BaGeTeO₆ [No. 149], temperature: 300; r²SCAN; r2SCAN BTE lattice thermal conductivity along c at 300 K: 4.56 W/m-K
Sr₂BeO₃ [No. 15], temperature: 300; r²SCAN; r2SCAN BTE lattice thermal conductivity along c at 300 K: 3.08 W/m-K
GaAl₂P₃ [No. 44], temperature: 300; r²SCAN; r2SCAN BTE lattice thermal conductivity along c at 300 K: 42.23 W/m-K; r2SCAN gain in phonon thermal conductivity at 300 K with all elements monoisotopic: 2.6 %
AgCuZnSiTe₄ [No. 82], temperature: 300; r2SCAN+rVV10; r2SCAN BTE lattice thermal conductivity along c at 300 K: 3.18 W/m-K
LaYO₂(O₂) [No. 11], temperature: 300; r²SCAN; r2SCAN BTE lattice thermal conductivity along c at 300 K: 5.26 W/m-K
Sr3Ga2O6 [Pbcn], temperature: 300; r²SCAN; r2SCAN BTE lattice thermal conductivity along c at 300 K: 1.43 W/m-K
CaPbTe₂ [No. 166], temperature: 300; r²SCAN; r2SCAN BTE lattice thermal conductivity along c at 300 K: 1.41 W/m-K
chalcopyrite silver gallium telluride, temperature: 300; r²SCAN; r2SCAN BTE lattice thermal conductivity along c at 300 K: 1.72 W/m-K [experimental value: thermal conductivity = 1 W/(m K) (chalcopyrite, 300 K)]
Al5Sb3Te3 [Cm], temperature: 300; r²SCAN; r2SCAN BTE lattice thermal conductivity along c at 300 K: 10.06 W/m-K
zinc tin antimonide [No. 122], temperature: 300; r²SCAN; r2SCAN BTE lattice thermal conductivity along c at 300 K: 12.19 W/m-K [experimental value: thermal conductivity = 4.1 W/(m K) (polycrystal, 85% dense, 295 K, less the electrons' part, laser flash)]
Mg4CdSe5 [Cmc21], temperature: 300; r²SCAN; r2SCAN BTE lattice thermal conductivity along c at 300 K: 7.91 W/m-K
BiCuTe₂ [No. 156], temperature: 300; r²SCAN; r2SCAN BTE lattice thermal conductivity along c at 300 K: 0.96 W/m-K